Computed values

mBEEF predicts that a (001)-oriented film of BiAlO3 (slab thickness of about 10 Å, indexed in the ordered cell, Bi atoms nearest the surface replaced with La) has an ionization potential of 5.82 eV. PBEsol gives ScMo2In4 in I4/mmm a C33 of 232.7 GPa, a C44 of 51.24 GPa, a frequency of the highest optical mode at Γ in the computed cell of 220.8 cm⁻¹ and a ν (Hill average) of 0.325. r2SCAN gives a (0 1 0)-oriented orthorhombic Ag2CuAl4 surface in Imm2 (t_film = 5.8 Å) (remark: doubtful: the cell's symmetry or starting geometry may have kept it from a lower structure) a surface formation energy of 1.13 J m-2. SOGGA11 gives neutral Ge_Rh in orthorhombic YRhGe in Pnma (24 atoms per supercell) an average DOS within approximately ±0.4 eV of the Fermi level of 0.537 states/eV per atom. r2SCAN predicts that GdFe2 in Fd-3m has an average DOS within approximately ±0.4 eV of the Fermi level of 0.908 states/eV per atom, a spin polarisation near the Fermi level of -59.28 % and a largest atomic spin magnetic moment of 6.545 Bohr magnetons. PBEsol predicts that a (0 1 0)-oriented orthorhombic CaMg2Rh surface in Pnma (t_film = 11.7 Å) has an electron work function of 3.32 eV. r2SCAN+rVV10 gives a (11-20)-oriented trigonal SrTa2O6 surface in P-31m (t_film = 10.6 Å) an electron affinity χ of 3.34 eV. r2SCAN+rVV10 gives cubic ordered Hf0.75Zr0.25CoNiZn in P-43m a volume of 13.3 Å³/atom. HSE06 predicts that neutral Si_Al in a sheet of AlPSiS (48 atoms per supercell) (remark: doubtful) has an electron affinity χ of 4.20 eV. DD-PBE0 gives Bi_La in monoclinic LaSbO4 in C2/c (sublattice concentration 1/8) a theoretical largest eigenvalue gap in the neighborhood of the Fermi level of 4.701 eV and a theoretical energy of the lowest unoccupied state relative to the highest occupied state of 4.701 eV. r2SCAN+D3(BJ)-ATM gives P substituting for S (next to 4 Ag and 2 Y) in CaYAgS3 in C2/m (1 in 18) a substitutional energy of 1.80 eV. Stillinger-Weber (force field) gives Cd2Zn3Hg3S6Se2 in P1 a K_0 of 68 GPa. r2SCAN predicts that tetragonal RbMnP in P4/nmm has an average DOS within approximately ±0.4 eV of the Fermi level of 0.641 states/eV per atom, a spin polarisation near the Fermi level of -25.38 % and a largest atomic spin magnetic moment of 2.126 Bohr magnetons. Experimentally, it has an ordered moment of 3.87 μB (powder, for Mn, 12.5 K, neutron diffraction). SevenNet-l3i5 (machine-learned potential) predicts that monoclinic W2Mo2NbCrC6 in Cm has a shear sound speed (polycrystalline) of 3.723 km/s and a Debye characteristic temperature from elastic data of 569.1 K. r2SCAN predicts that trigonal La6RhCo2 in P-31m has an a-axis lattice constant of 7.119 angstrom, a lattice parameter c of 6.713 angstrom, a density of 5.942 g/cm3, an average nearest-neighbor distance of 2.771 angstrom and a shortest nearest-neighbor distance of 2.761 angstrom. r2SCAN+rVV10 gives Zr_V in tetragonal Sc2VRh5B2 in P4/mbm (sublattice concentration 1/4) an average DOS within approximately ±0.4 eV of the Fermi level of 0.374 states/eV per atom, a spin polarisation near the Fermi level of 32.25 %, a net spin magnetisation per cell of 4.564 Bohr magnetons and a largest atomic spin magnetic moment of 1.557 Bohr magnetons.